DFT results

With r²SCAN+rVV10, we obtain for Br3 Cl3 Cr1 Fe1 [R3] (remark: doubtful) a hole mass (harmonic mean over directions) of 2.747 m_e.
With GGA-PBEsol, we obtain for Fe1 Ge1 Ta1 [P-62m] (spins alternating (0001) planes) a lattice constant a of 6.343 Å, a lattice constant c of 3.615 Å, a density of 12.24 g/cm³ and a mean distance to the nearest neighbour of 2.481 Å.
With GGA-PBE, we obtain for Ni2 O6 Ru1 Sc1 [R3] (remark: not the ground state; doubtful: the result may have an error that comes from the set-up or the analysis) a mean distance from the Ni site to its first shell of neighbours of 2.029 Å.
With DFT-LDA, we obtain for Hf3 Mo1 N4 [Pmn2_1] (+0.8% uniaxial strain along [001]) a volume of 11.0 Å³/atom.
Calculations on Ba1 O6 Sr1 Ti2 [P4/mmm] (+3% biaxial strain in the (001) plane) with GGA-PBEsol yield a lattice constant a of 5.743 Å, a lattice constant c of 3.869 Å, a density of 5.422 g/cm³, a mean distance to the nearest neighbour of 2.147 Å, a shortest distance from O to its first shell of neighbours of 1.934 Å and a longest distance from O to its first shell of neighbours of 2.031 Å.
With GGA-PBE, we obtain for La1 Na1 O6 Sn2 [P4/mmm] (at 12 GPa) a lattice constant a of 3.969 Å, a lattice constant c of 8.078 Å, a density of 6.463 g/cm³, a mean distance to the nearest neighbour of 2.147 Å and a mean distance from the Sn site to its 6 nearest neighbours of 2.010 Å.
Calculations on Hf1 Si4 Ti1 [Amm2] (-3.6% biaxial strain in the (010) plane, other dimensions held) with GGA-PBE yield a density of states within about 0.2 eV of the Fermi level of 0.240 states/eV per atom and a mean in-plane stress, positive in tension of -12.80 GPa.
When HfZn2 (Fd-3m) is measured, the volume is 16.34 Å³/atom (diffraction). With CHGNet 0.3.0 (machine-learned potential), we obtain for cubic Laves phase HfZn2 a volume of 16.6 Å³/atom.